Computed values

K<sub>2</sub>TlAlBr<sub>6</sub> (Fm-3m) by DFT-PBEsol -> density 3.832 g cm⁻³, mean distance to the closest neighbouring atom 2.841 Å, lattice constant a 11.10 Å, average distance from the Al site to its 6 nearest neighbors 2.498 Å
LaNi5In (P63/mmc) by DFT-PBE -> maximum local spin moment 0.240 Bohr magnetons
BiSbTe<sub>3</sub>, two-dimensional structure by PET-OMat-S (machine-learned potential) (remark: without LO-TO splitting) -> ω<sub>max</sub>(Γ) 165 cm^-1
Rb<sub>6</sub>ClBr<sub>5</sub> (C2/m), (100) biaxial strain, ε = -0.5% by DFT-r2SCAN -> average volume per atom 34 Å³ per atom
Bi<sub>2</sub>RuAlO<sub>6</sub> (R-3) by MACE-MPA-0 (machine-learned potential) (remark: without LO-TO splitting) -> ω<sub>max</sub>(Γ) 578 cm^-1
Pt<sub>3</sub>Te<sub>2</sub>, two-dimensional structure, biaxial in-plane strain ε = +2% by PBEsol+SOC -> calculated bandgap 0.0 eV
Cu (Fm-3m) by PET-MAD-S 1.6 (machine-learned potential) -> polycrystalline longitudinal sound velocity 4.555 km s⁻¹, v<sub>t</sub> (polycrystal) 2.195 km s⁻¹, Debye temperature from elastic wave velocities 325.8 K; vs experimental value: longitudinal speed of sound = 4759 m/s (annealed), transverse speed of sound = 2325 m/s (293 K), Debye temperature = 344 K (fcc)
Ba2ZrSnO6 (P4/mmm), +1.2% biaxial strain in the (110) plane by DFT-PBEsol (remark: without LO-TO splitting) -> ω<sub>max</sub>(Γ) 744 cm^-1
SnGeBi<sub>2</sub>Te<sub>5</sub> (Cm), uniaxially strained by +2.4% along [100] by DFT-PBEsol -> maximum first-shell bond length around germanium 3.187 Å, ⟨ε<sub>⊥</sub>⟩ -0.530 %
ZrSiO<sub>4</sub> (I4<sub>1</sub>md) by SevenNet-0+D3(BJ) (machine-learned potential) -> average volume per atom 10 Å³ per atom; vs experimental value: ZrSiO4 (I41/amd): volume = 10.94 Å³/atom (diffraction)
willemite-II Si<sub>3</sub>N<sub>4</sub> (I-43d) by PBE+D3(BJ) -> calculated bandgap 4.1 eV; vs experimental value: Si3N4 (amorphous): band gap = 5.0 eV (298 K)
HfZrO<sub>4</sub> (Pc), -2.4% uniaxial deformation along [001], cell otherwise fixed by DFT-PBEsol -> mean distance to the closest neighbouring atom 2.055 Å, distance from oxygen to the closest atom in its first coordination shell 2.026 Å, maximum first-shell bond length around oxygen 2.226 Å
HfRu<sub>2</sub>TiO<sub>8</sub> (Pm), at a pressure of 8 GPa by DFT-r2SCAN -> lattice constant a 4.602 Å, lattice parameter b 3.086 Å, c-axis length 8.982 Å, density 7.246 g cm⁻³, mean distance to the closest neighbouring atom 1.941 Å, average distance from the Ru site to its 6 nearest neighbors 1.957 Å
WHfSi<sub>2</sub>O<sub>8</sub> (Imm2) by HSE06@PBE -> calculated bandgap 1.5 eV
SrSc2SnO6 (R32), at 4 GPa by DFT-PBE -> relative volume variation -3.266 %
CuI, sheet by DFT-r2SCAN -> E<sub>vac</sub> − E<sub>CBM</sub> 2.3 eV
VNbC2 (R-3m) by DFT-PBEsol -> average volume per atom 10 Å³ per atom
CuO (P4<sub>2</sub>/mmc), uniaxially strained by +2% along [100] by DFT-PBE -> average volume per atom 11 Å³ per atom; vs experimental value: unstrained CuO (C2/c): volume = 10.13 Å³/atom (diffraction)
MoReS<sub>4</sub> (Cm), (100) biaxial strain, ε = +1% by PBE+D3(BJ) -> average volume per atom 17 Å³ per atom
Cd2SnGeO6 (R3) by DFT-r2SCAN -> calculated bandgap 1.2 eV
tetragonal BaTiO3 (P4mm), +2.4% biaxial strain in the (100) plane by r2SCAN+D3(BJ) -> lowest ω<sub>opt</sub>(Γ) (< 0 if imaginary) -226.4 cm^-1
SnGeP<sub>2</sub> (I-42d) by DFT-PBEsol -> density 4.872 g cm⁻³, mean distance to the closest neighbouring atom 2.447 Å, lattice constant a 6.618 Å, c-axis length 7.884 Å, average distance from the P site to its 2 nearest neighbors 2.343 Å
VW (Cmmm), +2% biaxial strain in the (001) plane by DFT-PBE -> calculated bandgap 0.0 eV
GeSiCSn (R3m), ε<sub>biax</sub> = +2.4% in the (10-10) plane, all other strains zero by DFT-PBE -> mean density of states in a window of roughly ±0.2 eV centred on E<sub>F</sub> 0.252 states/eV per atom, total energy per atom referenced to zero strain 12.31 meV atom⁻¹, average in-plane normal stress (+ tensile, − compressive) 4.141 GPa